DFT-r2SCAN gives Na4SnS4 [P-421c] (remark: signs depend on the cell's orientation) a second-order non-linear optical coefficient d14 of 4.98 pm/V.
DFT-r2SCAN gives MgPd2Sb [Fm-3m] an electron-phonon coupling strength of 0.80, a relative contribution of the three lowest phonon branches to λ of 69 %, a superconducting critical temperature T_c of 2.6 K, a superconducting critical temperature T_c (anisotropic calculation) of 2.9 K, a superconducting transition temperature from the McMillan formula of 2.8 K and a superconducting transition temperature from the Allen–Dynes formula of 3.0 K. When it is measured, the electron–phonon coupling constant is 0.53 (polycrystal, by McMillan's formula, inverted McMillan formula).
DFT-r2SCAN gives beta-calcium nitride (300 K) a κ_L of 7.5 W/m·K, an isotopically pure lattice thermal conductivity of 7.5 W/m·K, a phonon thermal conductivity for a grain size of 100 nm of 5.0 W/m·K, a lattice thermal diffusivity (D_lat) of 3.8 mm²/s, a constant-volume volumetric heat capacity ρc_v of 1.97 MJ/(m³ K) and a heat-capacity-weighted mean anharmonic linewidth relative to frequency (%) of 1.9.
DFT-r2SCAN gives ThCu₂P₂ [No. 164] a F_vib(50 K) of 33 meV/atom, a F_vib(100 K) of 30 meV/atom, a F_vib(200 K) of 11 meV/atom, a F_vib(298 K) of -18 meV/atom, a F_vib(600 K) of -149 meV/atom and a F_vib(1000 K) of -382 meV/atom.
DFT-r2SCAN predicts that LaZn3N3 [P63/mmc] (at 300 K) has an a-axis phonon thermal conductivity κ_ph of 3.0 W/m·K, a lattice thermal conductivity along the b axis of 3.0 W/m·K and a lattice thermal conductivity along [001] of 3.5 W/m·K.
DFT-r2SCAN predicts that Cs₂TiGe₃O₉ [No. 176] (600 K) has a κ_L ∥ a (within one 100 nm grain) of 1.0 W/m·K, a lattice thermal conductivity along the b axis within a single 100 nm grain of 1.0 W/m·K and a single-grain lattice thermal conductivity κ_l (c axis, 100 nm grain) of 1.6 W/m·K.
DFT-r2SCAN gives La₆Al₂GeS₁₄ [No. 143] a powder d_eff of 3.02 pm/V, a largest nonlinear optical coefficient d with fundamental and second harmonic polarised in the same direction of 4.33 pm/V and a Miller δ of 0.021 pm/V.
DFT-r2SCAN predicts that La₆PtO₁₂ [No. 148] has an average self-force constant of La of 183 N/m, an average self-force constant of Pt of 639 N/m and an average self-force constant of O of 132 N/m.
r²SCAN+SOC gives electron transport in hexagonal tungstic oxide [No. 191] (remark: The undoped crystal's own electrons and holes change the coefficient by 10 μV/K or more up to 10¹⁸ per cm³ at 900 K, and the second set's often at heavier doping and lower temperature too. Those values hang on the gap, and on giving electrons and holes the same relaxation time. r2SCAN usually makes a gap too narrow. HSE06 gives these bands a gap of 1.68 eV) a 600 K Seebeck coefficient when doped to 1e+18 carriers per cubic centimeter of -599 μV/K, a 600 K Seebeck coefficient when doped to 1e+19 carriers per cubic centimeter of -403 μV/K, a 600 K Seebeck coefficient when doped to 1e+20 carriers per cubic centimeter of -214 μV/K and a 600 K Seebeck coefficient when doped to 1e+21 carriers per cubic centimeter of -50 μV/K.
DFT-r2SCAN predicts that Sr₃EuRhO₆ [No. 167] has a F_vib(50 K) of 51 meV/atom, a F_vib(100 K) of 49 meV/atom, a F_vib(200 K) of 38 meV/atom, a F_vib(298 K) of 17 meV/atom, a F_vib(600 K) of -84 meV/atom and a F_vib(1000 K) of -276 meV/atom.
DFT-r2SCAN gives Li₄Ca₃Si₂N₆ [No. 12] a phonon cut-off frequency ν_max of 971 1/cm, a highest longitudinal-optic mode frequency at the Brillouin zone centre of 971 1/cm, an average phonon frequency of 433 1/cm, a Debye temperature from the first moment of the phonon density of states of 830 K, a largest gap in the phonon spectrum of 43 1/cm and a ZPE of 80.5 meV/atom.
DFT-r2SCAN predicts that InPS₄ [No. 82] has a refractive index n_⊥ for polarisation normal to c of 2.242 and a n (E ∥ c) of 2.299. Experimentally, it has a refractive index of 2.3963 (at 546 nm, in the basal plane) and a refractive index of 2.475 (at 546 nm, along c).
PBEsol+U predicts that Sr6Ru3O14 [P3] has an elastic constant C15 of 3.6 GPa.
r²SCAN+SOC gives electron transport in ZnSnP₁₄ [No. 62] a 600 K Seebeck coefficient when doped to 1e+18 carriers per cubic centimeter of -692 μV/K, a 600 K Seebeck coefficient when doped to 1e+19 carriers per cubic centimeter of -493 μV/K, a 600 K Seebeck coefficient when doped to 1e+20 carriers per cubic centimeter of -296 μV/K and a 600 K Seebeck coefficient when doped to 1e+21 carriers per cubic centimeter of -113 μV/K.
HSE06+SOC gives electron transport in Li₂SnTeO₆ [No. 34] a 300 K Seebeck coefficient when doped to 1e+18 carriers per cubic centimeter of -390 μV/K, a 300 K Seebeck coefficient when doped to 1e+19 carriers per cubic centimeter of -200 μV/K and a 300 K Seebeck coefficient when doped to 1e+20 carriers per cubic centimeter of -63 μV/K.
r²SCAN+SOC gives hole-type charge carriers in thallium chloroplatinate (Tl₂PtCl₆) [No. 225] a 600 K Seebeck coefficient when doped to 1e+18 carriers per cubic centimeter of 797 μV/K, a 600 K Seebeck coefficient when doped to 1e+19 carriers per cubic centimeter of 598 μV/K, a 600 K Seebeck coefficient when doped to 1e+20 carriers per cubic centimeter of 400 μV/K and a 600 K Seebeck coefficient when doped to 1e+21 carriers per cubic centimeter of 197 μV/K.
DFT-r2SCAN gives KSmP₂S₆ [No. 4] an rms displacement of K along the a axis at 298 K of 0.165 angstrom, a square root of the b-axis mean-square displacement of K at 298 K of 0.166 angstrom, a u_rms of K along c at 298 K of 0.179 angstrom, an rms displacement of Sm along the a axis at 298 K of 0.109 angstrom, a square root of the b-axis mean-square displacement of Sm at 298 K of 0.101 angstrom and a u_rms of Sm along c at 298 K of 0.122 angstrom.
r²SCAN and r²SCAN+rVV10 gives olivine-type Ca₂SiSe₄ a clamped-ion dielectric permittivity ε(∞) of 4.72, an ionic dielectric constant of 3.43, a refractive index of 2.17, a linear birefringence of 0.092, a sub-gap reflectivity R of 0.137 and an electronic part of the polarisability (α_el) of 25.8 Å³ per formula unit.
r²SCAN+SOC predicts that electron transport in magnesium indium oxide (MgIn₂O₄) [No. 74] has a 900 K Seebeck coefficient when doped to 1e+18 carriers per cubic centimeter of -459 μV/K, a 900 K Seebeck coefficient when doped to 1e+19 carriers per cubic centimeter of -265 μV/K and a 900 K Seebeck coefficient when doped to 1e+20 carriers per cubic centimeter of -103 μV/K.
r²SCAN and HSE06 gives Ba2CuTeO6 [I4/mmm] a static dielectric constant ε_0 of 16.8.
DFT-r2SCAN gives CuRhO2 [P63/mmc] (at 600 K) a median heat-carrier MFP of 41 nm, a median velocity of the phonons responsible for heat conduction of 3.4 km/s and a median τ_ph (heat carriers) of 11 ps.
r²SCAN+U+rVV10 and HSE06 predicts that MnZrF₆·5H₂O [No. 5] (remark: signs depend on the cell's orientation) has a piezo constant e14 of 0.09 C/m², a piezo constant e16 of 0.05 C/m², a piezo constant e21 of -0.04 C/m², a piezo constant e22 of -0.03 C/m², a piezo constant e23 of -0.10 C/m² and a piezo constant e25 of -0.08 C/m².
DFT-r2SCAN predicts that SrYCuSe₃ [No. 63] has a mean LO phonon frequency ω_LO of 24 meV.
DFT-r2SCAN gives barium dititanate (BaTi₂O₅) [No. 5] a phonon cut-off frequency ν_max of 892 1/cm, a highest longitudinal-optic mode frequency at the Brillouin zone centre of 888 1/cm, an average phonon frequency of 354 1/cm, a Debye temperature from the first moment of the phonon density of states of 678 K, a largest gap in the phonon spectrum of 0 1/cm and a ZPE of 65.8 meV/atom.